Q: What does HSE06 give for InGa3P3Sb (P3m1, no. 156) (+0.8% biaxial strain in the (11-20) plane)?
A: The atomic volume is 24 A^3/atom.

Task: estimate the PBEsol result for ZrCuGa2 (P4/nmm).
Answer: softest optical mode frequency at q = 0 (negative if unstable) 71.44 cm^-1

Q: What does HSE06 give for BaGaSiF (P4/nmm, no. 129) (remark: doubtful)?
A: The density of states within about 0.2 eV of the Fermi energy is 0.082 states/eV per atom.

Task: estimate the MACE-MPA-0 (machine-learned potential) result for ZrAgZn2 (F-43m, no. 216).
Answer: K0 106 GPa

Q: What does HSE06 give for silver arsenate (P-43n, no. 218) (+3% biaxial strain in the (001) plane, other dimensions held)?
A: The calculated energy gap is 1.3 eV.
In experiments on Ag3AsO4 (P-43n), the optical gap is 1.55 eV (from a Tauc plot for direct transitions, at an unstated temperature, by diffuse reflectance, on a powder).

Q: What does r2SCAN+D3(BJ)-ATM give for cesium cyanide (Pmmn, no. 59)?
A: The softest optical mode frequency at q = 0 (negative if unstable) is 24.24 cm^-1, the mean electronic dielectric constant ε∞ is 2.091 and the static refractive index n(0) averaged over directions is 1.446.

Q: What does PET-OMAD-S (machine-learned potential) give for VIrGe (F-43m, no. 216)?
A: The VRH shear modulus G is 57.08 GPa, the VRH Young's modulus is 155.6 GPa, the stiffness matrix element C11 is 243.5 GPa, the stiffness matrix element C12 is 162.0 GPa, the stiffness matrix element C44 is 71.50 GPa and the Poisson's ratio νH in the Hill approximation is 0.363.

Q: What does PBEsol give for K2HgSiSSe3 (Cm, no. 8)?
A: The atomic volume is 28 A^3/atom.

Task: estimate the LDA result for herzenbergite (tin monosulfide) (+1.5% biaxial strain in the (001) plane).
Answer: strain energy Es 1.866 meV/atom and mean in-plane stress (negative in compression) 0.847 GPa

Q: What does r2SCAN give for Ir3Pb2Al (P4/mmm, no. 123)?
A: The E_f is 0.1 eV/atom.

Task: estimate the PET-OMat-S (machine-learned potential) result for NiAg4 (I4/m, no. 87).
Answer: K0 102 GPa

Q: What does PBEsol give for Sr2TiGeO6 (Fm-3m, no. 225)?
A: The θD from the mean sound velocity is 673.2 K.